First-principles data

YCu4Zn2 in I4/mmm, No. 139; GGA-PBEsol; B0 118 GPa
Cd6S5Se in C222, No. 21; HSE; B0 58 GPa
copper zinc tin sulphide (Cu2ZnSnS4) in I-42m, No. 121; vdW-DF-cx; B0 76 GPa; vs experiment: Cu2ZnSnS4 (ordered kesterite, I-4): bulk modulus 74 GPa (300 K, high-pressure powder XRD)
Sr2Al3 in Cmcm, No. 63; r²SCAN; B0 30 GPa
NbMoSn4 in I4/mcm; SevenNet-l3i5 (machine-learned potential); B0 92 GPa
Ti2W2AlC3 in P63mc, No. 186; PET-MAD-S 1.6 (machine-learned potential); B0 199 GPa
FeCu2Co2Pt4 in Cm, No. 8; MACE-MPA-0 (machine-learned potential); B0 199 GPa
Sc6InGaN8 in C2, No. 5; PET-MAD-S 1.6 (machine-learned potential); B0 198 GPa
MnReIr8 in P4/m; r²SCAN; B0 329 GPa
TiAl8 in I4/mmm, No. 139; SevenNet-l3i5 (machine-learned potential); B0 93 GPa
In2Al2SSe3 in Pm, No. 6; rev-vdW-DF2; B0 27 GPa
Mg4AsSe2I in I-4, No. 82; PET-OMat-S (machine-learned potential); B0 36 GPa
In2BPAs2 in Imm2, No. 44; GGA-PBEsol; B0 75 GPa
MgSc2B6 in P6/mmm, No. 191; HSE; B0 186 GPa
Li3TeF in Pm-3m; DFT-LDA; B0 48 GPa
indium(II) sulfide (InS) in C2/m, No. 12; BEEF-vdW; B0 20 GPa
Co4Pt3 in I4/mmm, No. 139; MACE-MPA-0 (machine-learned potential); B0 240 GPa
Hg2Zn4S2TeSe3 in Cm, No. 8; Stillinger-Weber (force field); B0 71 GPa
Mg3Lu4Co2 in P2/m; PET-OMat-S (machine-learned potential); B0 48 GPa
zincblende magnesium monosulfide; PBEsol0; B0 62 GPa; vs experiment: MgS (Fm-3m): bulk modulus 78.9 GPa
SiSb2Te4 in R-3m, No. 166; optPBE-vdW; B0 27 GPa
Nb4Co4SiGe3 in P-43m, No. 215; GGA-PBEsol; B0 201 GPa
MgTaRh2 in I4/mmm; PET-OMAD-S (machine-learned potential); B0 196 GPa
Sr2ScBiO6 in P21/c; SevenNet-0 (machine-learned potential); B0 121 GPa
ZrRuAl in P-62m, No. 189; PET-OMat-S (machine-learned potential); B0 148 GPa
Fe4Pt5Pd in P4/mmm; EAM (force field); B0 218 GPa
CdHg6SeTe2S4 in Cm; Stillinger-Weber (force field); B0 56 GPa
LiCd2GaTe4 in I-42m; GGA-PBEsol; B0 35 GPa
Pb5STe4 in C2/m, No. 12; PET-MAD-S 1.6 (machine-learned potential); B0 41 GPa
RuNiSi in Pnma, No. 62; MACE-MPA-0 (machine-learned potential); B0 237 GPa
Zn7S3Te2Se2 in Imm2, No. 44; MACE-MPA-0 (machine-learned potential); B0 52 GPa
K3Ag3SbAs in R3m, No. 160; r²SCAN; B0 24 GPa